Calculated properties

Formula & Symmetry & Case & lab value & Theory & Remark & Calculated E$_{g}$^dir [eV] \\
\hline
monoclinic MgGaAs & C2 & (001) surface plane, 22.5 Å thick & - & r²SCAN & doubtful: the cells may differ in a second way, such as a distortion that only some of them made, so their differences needn't come from the stated change & 0.572 \\
Ra$_{2}$TeH$_{2}$ & - & (101) thin film, about 8 Å thick, orientation given in the ordered crystal's axes, with chlorine in place of the outermost hydrogen & - & HSE & - & 2.802 \\
Fr$_{2}$Se & - & (110) thin film, ~15 Å thick & - & HSE & - & 1.998 \\
rhombohedral CdZnSe$_{2}$ & R3m & (11$\bar{2}$0) surface plane, 4.1 Å thick & bulk CdZnSe2 (alloy, F-43m): band gap = 2.1 eV (experimental value quoted from Adachi's 2009 compilation) & HSE & - & 3.035 \\